{"compound": "Ta2Se", "space_group": "P4/nmm", "method": "HSE06", "calculated Eg [eV]": 0.00, "experiment": "band gap 0 eV (a metal, no gap)"}
{"compound": "AlBN2", "space_group": "Pm", "system": "+2% uniaxial strain along [100], other dimensions held", "method": "HSE06", "calculated Eg [eV]": 2.75}
{"compound": "Zr3C2", "space_group": "#164", "system": "(11-20)-plane biaxial strain: +0.75%", "method": "HSE06", "calculated Eg [eV]": 0.00}
{"compound": "dolomite CaMgC2O6", "space_group": "#148", "system": "under uniaxial strain of +0.5% in the [0001] direction", "method": "HSE06", "calculated Eg [eV]": 7.18}
{"compound": "InAl2P3", "space_group": "#44", "system": "under 4 GPa pressure", "method": "PBEsol+D3(BJ)", "calculated Eg [eV]": 1.37}
{"compound": "magnesium boron nitride", "space_group": "#123", "system": "Pmmm prior to relaxation", "method": "HSE06", "calculated Eg [eV]": 1.19}
{"compound": "B2PAs", "space_group": "#115", "system": "under 16 GPa pressure", "method": "SOGGA11", "calculated Eg [eV]": 0.67}
{"compound": "YMoN3", "space_group": "Ama2", "system": "-1.5% biaxial strain in the (010) plane", "method": "MN15", "calculated Eg [eV]": 3.69}
{"compound": "La2GeMoO8", "space_group": "#82", "method": "HSE03+SOC", "calculated Eg [eV]": 3.80}
{"compound": "HfGe", "space_group": "#225", "method": "HSE12s", "calculated Eg [eV]": 0.00, "experiment": "HfGe (Pnma): band gap 0 eV (metallic, no gap)"}
{"compound": "Rb2AuCuSe2", "space_group": "#12", "system": "in the unit cell of Cs2AuCuSe2", "method": "HSE06", "calculated Eg [eV]": 2.33}
{"compound": "MoIr2Zn", "space_group": "Cmmm", "method": "HSE06", "calculated Eg [eV]": 0.00}